Compound & Symmetry & Case & Method & Mean atomic volume [Å³ per atom] & measured \\
\hline
Nb3Ru & Immm & - & MS0 & 17 & - \\
Sr3SnSe4 & Pm-3m & - & DFT-LDA & 28 & - \\
Cd6Se3TeS2 & P31m & - & DFT (r2SCAN) & 29 & - \\
MoV4 & I4/m & - & DFT (r2SCAN) & 14 & - \\
Sc2Te3 & Immm & - & DFT-LDA & 28 & Sc2Te3 (Fddd): volume 29.41 Å³/atom (298 K, diffraction) \\
ZnCdGa4O8 & C2/m & - & DFT (PBEsol) & 11 & - \\
LuAgSSe & R-3m & - & PET-MAD-S 1.6 (machine-learned potential) & 22 & - \\
post-perovskite MgGeO3 & - & biaxially strained by +1% in the (100) plane & CHGNet 0.3.0 (machine-learned potential) & 10 & unstrained MgGeO3 (C2/c): volume 10.88 Å³/atom (293 K, diffraction) \\